Computed values

* monoclinic SnGeSb₄Te₈ (C2/m), -2.4% biaxial strain in the (100) plane: PBE atomic volume 30.4 A^3/atom
* kesterite Cu₂ZnSnS₄, +1.5% uniaxial strain along [100]: PET-OMAD-S+D3(BJ) (machine-learned potential) atomic volume 18.8 A^3/atom [observed: unstrained Cu2ZnSnS4 (I-4): volume 20.02 Å³/atom (293 K, diffraction)]